Compound; Symmetry; System; Functional; Remark; Atomic volume [Å³/atom]; lab value
Fe2EuEr4B7; Cmmm; -; PBE+U; -; 15.5; -
NbLaBa2O6; P4/mmm; -; GGA-PBEsol; -; 16.4; NbLaBa2O6 (C2/m): volume = 15.61 Å³/atom (300 K, diffraction)
Al2ZnO4 spinel; Fd-3m; -; PET-OMAD-S+D3(BJ) (machine-learned potential); -; 9.3; volume = 9.44 Å³/atom (diffraction)
Ni2LaSi3; P6/mmm; (0001) biaxial strain, ε = +2.4%; PET-OMAD-S (machine-learned potential); -; 15.1; -
Zr2Mo5CrN8; P2/m; at 6 GPa; MACE-MPA-0 (machine-learned potential); -; 10.3; -
NbSSe; R3m; (0001) biaxial strain, ε = +0.8%; PBE+D3(BJ); -; 19.9; -
Ni2CoSi6; P-3m1; (0001) biaxial strain, ε = -0.5%; PET-OMat-S (machine-learned potential); -; 13.0; -
NbTiN2; P4/mmm; -; PET-MAD-S 1.6 (machine-learned potential); -; 10.2; -
AlInS3; R32; -; SevenNet-l3i5 (machine-learned potential); -; 20.2; -
Hf2Si4CGe5; P3m1; -; PET-OMat-S (machine-learned potential); -; 18.8; -
SnCdNa2Se4; C2/m; -; DFT-LDA; -; 23.1; -
Pd5Ti3; P4/mmm; -; EAM (force field); doubtful: it relaxed to a cell whose proportions differ from the given one's by over 8%; 16.4; -